Simulation summary

Crystal & Symmetry & System & experimental value & Functional & Remark & Result \\
\hline
In2 Pt9 Zn1 & P4/mmm, no. 123 & Pt_{In}^× defect, 24-site supercell & - & DFT (r2SCAN) & - & N(E) within ~0.4 eV of E_F 0.844 states/eV per atom \\
V3PN & Cmcm & (110) surface, 5.9 Å film & - & DFT (PBEsol) & - & surface energy σ 2.5 J m-2 \\
Au1 Cd1 Rb1 S2 & Pcca, no. 54 & - & volume 27.03 Å³/atom (diffraction) & hybrid DFT (HSE06) & - & average volume per atom 29 A^3/atom \\
Ge1 Mg1 O8 P2 & C2/m, no. 12 & H_{i}^× defect, 48-atom cell, chemical potentials of the pure elements & - & DFT (PBEsol) & - & formation enthalpy 1.3 eV \\
ordered Mg0.5Zn0.5Se0.5Te0.5 & R3m, no. 160 & V_{Te}^× defect, 28-site supercell & - & PBEsol0 & - & theoretical largest energy gap near the Fermi level 2.112 eV; theoretical energy of the lowest unoccupied state relative to the highest occupied state 2.112 eV \\
Co1 Ga1 Ru1 V1 & P4mm, no. 99 & - & - & DFT (PBEsol) & - & bulk modulus B 213 GPa \\
Ir1 Mo1 Nb1 Zr1 & F-43m, no. 216 & - & - & hybrid DFT (HSE06) & - & N(E) within ~0.4 eV of E_F 0.299 states/eV per atom \\
MnS2O6F2 & P-3 & neutral O vacancy, 33-atom cell, from the pure elements & - & r2SCAN+rVV10 & - & formation enthalpy 2.7 eV \\
tetradymite-type Bi2Se2Te & - & S_{Se} defect, site fraction 1/14 & - & PET-MAD-S 1.6 (machine-learned potential) & doubtful: it includes the strain energy of another functional's geometry & substitutional energy 0.1 eV \\
SiO2 & I-42d & Pt substituting for Si, 1 in 16 & - & revTPSS & doubtful: it includes the strain energy of another functional's geometry & substitutional energy 11.1 eV \\
Mg2VO4 & Fd-3m & - & - & v2-sregTM & - & N(E) within ~0.4 eV of E_F 0.365 states/eV per atom; spin polarization around the Fermi energy 100 %; highest spin moment of any atom 0.972 μ_B \\
Fe1 Ge1 Rh2 & - & slab cut parallel to the (100) plane, approximately 8 Å thick, indexed in the ordered unit cell, with Co on the outermost Fe sites & - & HSE12 & - & magnetization M 1.0 μB/atom \\
Ni1 Ru1 & P3m1, no. 156 & (11-20) facet, film 7.9 angstroms in thickness & - & DFT (r2SCAN) & - & electron work function 4.5 eV \\
Co1 O6 Sb2 & P-31m, no. 162 & - & - & DFT (PBEsol) & not the ground state & magnetization M 0.3 μB/atom \\
Mn5 Nb6 Ru1 & Immm, no. 71 & (001) facet, film 6.5 angstroms in thickness & - & DFT (PBEsol) & - & magnetization M 0.4 μB/atom \\
Se5 Sn1 Te5 Zr4 & P3m1, no. 156 & Sb_{Te} defect (site 5 of 5), site fraction 1/15 & - & DFT (r2SCAN) & doubtful: it includes the strain energy of another functional's geometry & substitutional energy 1.7 eV \\